| formula | symmetry | case | measured | method | remark | average volume per atom [Å^3/atom] |
|---|---|---|---|---|---|---|
| TaTiN | P4/nmm | - | - | r2SCAN | - | 13 |
| RuCoSi₄ | R3̄m, no. 166 | - | - | SevenNet-l3i5 (machine-learned potential) | - | 14 |
| ScInN₂ | C2/m, no. 12 | -1% biaxial strain in the (001) plane | - | PBEsol | - | 12 |
| Hf5MoC4 | P-3m1 | at 6 GPa | - | PBEsol | - | 14 |
| SrCaTi₂O₆ | Cmcm, no. 63 | +2% biaxial strain in the (001) plane | - | PBEsol | - | 12 |
| CuAu-ordered GaAlN₂ | P4̄m2, no. 115 | -3% uniaxial strain along [001] | - | PBE | - | 11 |
| CsCl-type AgF | - | -1% biaxial strain in the (001) plane | unstrained AgF (Fm-3m): volume 14.89 Å³/atom (diffraction) | LDA | - | 12 |
| Ga₅Al₃N₈ | Cm, no. 8 | - | - | PBE | - | 11 |
| beta-CoAl | - | - | - | PBEsol | - | 11 |
| AgCu₁₁Al₄ | P4̄m2, no. 115 | at 9 GPa | - | PBE | - | 12 |
| Tl₂SnCl₆ | Fm3̄m, no. 225 | -1.2% biaxial strain in the (001) plane | unstrained Tl2SnCl6 (Fm-3m): volume 27.53 Å³/atom (diffraction) | r2SCAN | - | 28 |
| In₂GaSb₃ | P3̄m1, no. 164 | - | - | r2SCAN | - | 27 |
| Ca₂GaGe | Amm2, no. 38 | - | - | rev-vdW-DF2 | - | 26 |
| chalcopyrite CuGaSe₂ | - | at 2 GPa | CuGaSe2 (I-42d) at ambient pressure: volume 21.76 Å³/atom (293 K, diffraction) | PBEsol+U | - | 21 |
| NaMgHCl₂ | P2/m, no. 10 | - | - | PBE+D3(BJ) | - | 18 |
| Ti₆AlSiC₄ | P6̄m2, no. 187 | -1% uniaxial strain along [11-20] | - | PET-OMAD-S (machine-learned potential) | - | 12 |
| Tl₂TeCl₆ | Fm3̄m, no. 225 | - | volume 28.68 Å³/atom (diffraction) | MACE-MPA-0 (machine-learned potential) | - | 31 |
| GeSb | Fm3̄m, no. 225 | +3% biaxial strain in the (001) plane | - | PET-OMAD-S (machine-learned potential) | - | 25 |
| Ni₃Al₄ | C2/m, no. 12 | - | - | PBEsol | - | 12 |
| Na₂CuClBr₂ | P3m1, no. 156 | - | - | PET-MAD-S 1.6 (machine-learned potential) | - | 22 |
| ScHfCu₂ | P4/mmm, no. 123 | +0.5% uniaxial strain along [100] | - | MACE-MPA-0 (machine-learned potential) | - | 17 |
| HfMn₆Sn₄Ge₂ | P6/mmm, no. 191 | - | - | PBE | - | 16 |
| AuAlMn₂O₆ | Pmm2, no. 25 | at 5 GPa | - | PBE | doubtful: it relaxed to a cell whose proportions differ from the given one's by over 8% | 11 |
| CuInO₂ | P4mm, no. 99 | at 4 GPa | CuInO2 (R-3m) at ambient pressure: volume 13.60 Å³/atom (diffraction) | PET-OMat-S (machine-learned potential) | - | 12 |
| Sr₃AlN₃ | P6₃/m, no. 176 | - | - | PET-OMat-S (machine-learned potential) | - | 20 |
| ScInGa₂Al₂N₆ | Cm, no. 8 | +0.5% biaxial strain in the (100) plane | - | r2SCAN | - | 12 |
| TiFe3O6 | R3 | - | - | PBE | - | 10 |
| ScIn3N4 | P3m1 | +1.6% biaxial strain in the (0001) plane | - | PBE | - | 16 |
| fcc Co | - | - | volume 11.13 Å³/atom (diffraction) | PBE | - | 11 |
| HfSiO4 | P-6m2 | +2% biaxial strain in the (10-10) plane | unstrained HfSiO4 (I41/amd): volume 10.73 Å³/atom (diffraction) | r2SCAN | - | 23 |
| In₃Cu₅O₄ | Cm, no. 8 | -3% biaxial strain in the (010) plane | - | r2SCAN | - | 16 |
| CuInSe₂ | R3m, no. 160 | -2.25% biaxial strain in the (10-10) plane | unstrained CuInSe2 (I-42d): volume 24.30 Å³/atom (293 K, diffraction) | MACE-MPA-0 (machine-learned potential) | - | 25 |